Calculated properties

When MnFeCoSi (F-43m) is measured, the saturation moment per atom is 0.925 μB (quaternary Heusler, Y-type (LiMgPdSn)). MnFeCoSi [F-43m] was studied in r2SCAN with spin–orbit coupling, where its net spin magnetization equals 1.08 T.